{"formula": "BiGaTeO₆", "sg": "P312", "observed": "band gap 3.49 eV (298 K, UV-vis diffuse reflectance)", "xc": "DD-PBE0", "computed max. energy gap near EF [eV]": 3.990, "computed occupied-unoccupied gap [eV]": 3.990}
{"formula": "Mn₂FeGa", "sg": "Fm-3m", "case": "(110)-oriented surface, 6.1 Å film", "xc": "SOGGA", "computed electronic band gap [eV]": 0.00}